{"formula": "Sc3InN4", "sg": "P4/mmm", "case": "uniaxially strained by +2% along [100]", "xc": "PET-MAD-S 1.6 (machine-learned potential)", "remark": "without LO-TO splitting", "highest optical phonon frequency at Γ [cm⁻¹]": 634}
{"formula": "ZrTa2", "sg": "I4/mmm", "case": "uniaxially strained by -1.5% along [001]", "xc": "rSCAN", "density of states within about 0.2 eV of the Fermi energy [states/eV per atom]": 1.213, "avg. Fermi velocity v_F [10⁵ m/s]": 3.861}
{"formula": "WMoO6", "sg": "P21/m", "xc": "rev-vdW-DF2", "min. Mo–1NN distance [Å]": 1.683, "maximum first-shell Mo–neighbour separation r_max [Å]": 2.100}
{"formula": "NaNbO2", "sg": "R-3m", "xc": "SCAN", "remark": "doubtful: it includes the strain energy of another functional's geometry", "energy per atom referenced to the P3m1 structure [meV/atom]": -385.9}
{"formula": "BPO4", "sg": "I-4", "case": "at 15 GPa", "xc": "DFT-PBEsol", "atomic volume [Å^3/atom]": 9, "experimental value": "BPO4 (P3121) at ambient pressure: volume 9.48 Å³/atom (diffraction)"}
{"formula": "MgZn2Te3", "sg": "P63mc", "xc": "DFT-r2SCAN", "theoretical minimum direct band gap [eV]": 1.903}
{"formula": "BaSi", "sg": "Cmcm", "xc": "DFT-PBEsol", "atomic volume [Å^3/atom]": 30, "experimental value": "volume 30.97 Å³/atom (diffraction)"}
{"formula": "BC2N", "sg": "P2221", "case": "at 6 GPa", "xc": "DFT-PBE", "maximum first-shell C–neighbour separation r_max [Å]": 1.570, "relative volume variation [%]": -1.541}
{"formula": "SrCaFe2O6", "sg": "P4/mmm", "case": "biaxial ε_∥ = +3%, (100) plane", "xc": "revPBE", "density of states within about 0.2 eV of the Fermi energy [states/eV per atom]": 0.208, "spin polarization ratio near the Fermi energy [%]": -19.13, "largest atomic spin magnetic moment [μ_B]": 3.071}
{"formula": "HfCoNiSi2", "sg": "I-4m2", "case": "(001) in-plane biaxial strain of -2.4%, no out-of-plane cell relaxation", "xc": "DFT-PBEsol", "density of states within about 0.2 eV of the Fermi energy [states/eV per atom]": 0.673, "energy difference ΔE with respect to the unstrained lattice [meV/atom]": 21.02, "average of the two in-plane principal stresses (tension taken as positive) [GPa]": -11.40}
{"formula": "PtNiGeSi", "sg": "Pmn21", "case": "uniaxially strained by +1% along [010]", "xc": "SevenNet-0 (machine-learned potential)", "atomic volume [Å^3/atom]": 14}
{"formula": "ScGaB2N4", "sg": "P-42m", "case": "uniaxially strained by +0.8% along [110]", "xc": "DFT-PBE", "directionally averaged hole effective mass (harmonic mean) [mₑ]": 1.247}